Computed values

* SrNa₂GeS₄ (space group Fmm2, orthorhombic): r²SCAN average volume per atom 22.8 A^3/atom [experiment: SrNa2GeS4 (R3c): volume = 23.15 Å³/atom (296 K, diffraction)]
* CuSi₂O₅ (space group C2/m, monoclinic): r2SCAN+U+rVV10 average volume per atom 14.4 A^3/atom
* Ca2MgSn3Te6 (space group P-3m1): HSE06+D3 average volume per atom 29.8 A^3/atom
* LiGeB6 (space group Cmce): r²SCAN average volume per atom 9.1 A^3/atom
* Ba4Sr4Y4Al3SiO17N2F (space group Pm): r²SCAN average volume per atom 14.1 A^3/atom
* Sc₂S₃ (space group Fddd, orthorhombic): r²SCAN average volume per atom 21.4 A^3/atom
* AlNaB₄ (space group P6/mmm, hexagonal): r²SCAN average volume per atom 9.8 A^3/atom
* IrHo₃ (space group Pnma, orthorhombic): r²SCAN average volume per atom 26.1 A^3/atom
* AuScW2O8 (space group C2/c): r²SCAN average volume per atom 12.6 A^3/atom
* Sn₂Tl₂S₅ (space group C2/c, monoclinic): r2SCAN+rVV10 average volume per atom 26.0 A^3/atom [experiment: volume = 25.97 Å³/atom (diffraction)]
* W₈HgPbBa₂₂O₄₈ (space group P1̄, triclinic): r2SCANh average volume per atom 16.2 A^3/atom
* RbSc3O5 (space group Cmcm): r²SCAN average volume per atom 14.8 A^3/atom
* LaNi2Ru3 (space group P6/mmm): r²SCAN average volume per atom 16.0 A^3/atom
* Al₃Zn₂Sb₃Te₂ (space group Imm2, orthorhombic): r2SCAN+rVV10 average volume per atom 28.8 A^3/atom
* Ga₂CuRh (space group P4₂22, tetragonal): r2SCAN+rVV10 average volume per atom 13.3 A^3/atom
* In₄Y₂O₉ (space group P6₃cm, hexagonal): r²SCAN average volume per atom 13.8 A^3/atom